Computed values

Q: What does vdW-DF-cx give for TbN in Fm-3m?
A: The enthalpy of formation is -1.87 eV/atom.
Experiment gives it a formation enthalpy of -350 kJ/mol (powder, 298 K, oxide melt solution calorimetry).

Q: What does r²SCANh give for B₄Be₄Na₂O₁₁ in P1 (r2SCAN-optimized structure)?
A: The calculated smallest valence-to-conduction band separation at the same k-point is 6.55 eV.